When Na2FeAlO4 (space group P21) is calculated with r²SCAN+U, the largest atomic moment is 3.74 μB, the magnetisation is 0.00 T and the lead of parallel spins over the best other order is -145 meV per magnetic atom. When rhombohedral Cr3N2 (chromium nitride) (space group R-3c) is calculated with r²SCAN+rVV10 (remark: the magnetic order is undecided), the largest atomic moment is 1.82 μB, the magnetisation is 0.00 T, the size of the spin polarisation at Fermi level is 0.00 % and the lead of parallel spins over the best other order is -175 meV per magnetic atom. We ran r²SCAN on tetragonal intermetallic Fe5Co4Al (space group P4/mmm) and found that its largest atomic moment is 3.08 μB, its magnetisation is 2.12 T, its size of the spin polarisation at Fermi level is 27 % and its lead of parallel spins over the best other order is 40 meV per magnetic atom. When trigonal ZnCr4AsS4 (space group P3m1) is calculated with r²SCAN (remark: the magnetic order is undecided), the largest atomic moment is 3.54 μB, the magnetisation is 0.00 T and the size of the spin polarisation at Fermi level is 0.00 %. When Co2FeAl (Fm-3m) is measured, the saturation magnetisation is 1.23 T (bulk). When CoFe0.5Al0.5 (Pm-3m) is measured, the ordered moment is 2.68 μB (film, 10 nm, for Fe, 300 K, XMCD sum rules). We ran r²SCAN on cubic intermetallic Co2FeAl (space group Fm-3m) and found that its largest atomic moment is 2.93 μB, its magnetisation is 1.29 T and its size of the spin polarisation at Fermi level is 64 %. We ran r²SCAN on hexagonal Ta2Mn3Ge (tantalum manganese germanide) (space group P6_3/mmc) and found that its largest atomic moment is 2.18 μB, its magnetisation is 0.00 T, its size of the spin polarisation at Fermi level is 0.00 % and its lead of parallel spins over the best other order is -38 meV per magnetic atom. When trigonal Ta2V4O9 (tantalum vanadium oxide) (space group P-3c1) is calculated with r²SCAN, the largest atomic moment is 2.04 μB, the magnetisation is 0.00 T and the lead of parallel spins over the best other order is -258 meV per magnetic atom. When hexagonal CuZr5Te4 (copper zirconium telluride) (space group P-6m2) is calculated with r²SCAN+rVV10 (remark: the magnetic order is undecided), the largest atomic moment is 0.24 μB, the magnetisation is 0.06 T, the size of the spin polarisation at Fermi level is 42 % and the lead of parallel spins over the best other order is 1 meV per magnetic atom. When CrBe2 (space group P63/mmc) is calculated with GGA-PBEsol, the largest atomic moment is 0.97 μB, the magnetisation is 0.00 T, the size of the spin polarisation at Fermi level is 0.00 % and the lead of parallel spins over the best other order is -4 meV per magnetic atom. We ran r²SCAN on triclinic Al5TiO9 (aluminum titanium oxide) (space group P-1) and found that its largest atomic moment is 0.64 μB, its magnetisation is 0.00 T and its lead of parallel spins over the best other order is -7 meV per magnetic atom. We ran r²SCAN on monoclinic intermetallic HfTa5Ni6Al6 (space group Cm) (remark: the magnetic order is undecided) and found that its largest atomic moment is 0.34 μB, its magnetisation is 0.14 T, its size of the spin polarisation at Fermi level is 11 % and its lead of parallel spins over the best other order is 0.0 meV per magnetic atom. We ran r²SCAN on orthorhombic TiV4WB2 (titanium vanadium tungsten boride) (space group Amm2) (remark: the magnetic order is undecided) and found that its largest atomic moment is 0.62 μB, its magnetisation is 0.00 T, its size of the spin polarisation at Fermi level is 0.00 % and its lead of parallel spins over the best other order is -3 meV per magnetic atom. When Mn2Ga5 (P4/mbm) is measured, the ordered moment is 1.777 μB (for Mn, neutron diffraction) and the saturation moment per atom is 0.3871 μB (magnetisation measurement). When Mn2Ga5 (space group P4/mbm) is calculated with r²SCAN (remark: the magnetic order is undecided), the largest atomic moment is 2.87 μB, the magnetisation is 0.58 T, the size of the spin polarisation at Fermi level is 27 % and the lead of parallel spins over the best other order is 1 meV per magnetic atom. When NaY13Mg4Zr2Re2Rh18 (space group P4/mmm) is calculated with r²SCAN (remark: the magnetic order is undecided), the largest atomic moment is 0.83 μB, the magnetisation is 0.00 T, the size of the spin polarisation at Fermi level is 0.00 % and the lead of parallel spins over the best other order is -1 meV per magnetic atom. When cubic MnNb3N3 (manganese niobium nitride) (space group Pm-3m) is calculated with r²SCAN, the largest atomic moment is 3.60 μB, the magnetisation is 0.58 T, the size of the spin polarisation at Fermi level is 12 % and the lead of parallel spins over the best other order is 77 meV per magnetic atom. We ran r²SCAN on monoclinic intermetallic HfTa3Ni3Al5 (space group Cm) (remark: the magnetic order is undecided) and found that its largest atomic moment is 0.20 μB, its magnetisation is 0.00 T, its size of the spin polarisation at Fermi level is 0.00 % and its lead of parallel spins over the best other order is -1 meV per magnetic atom.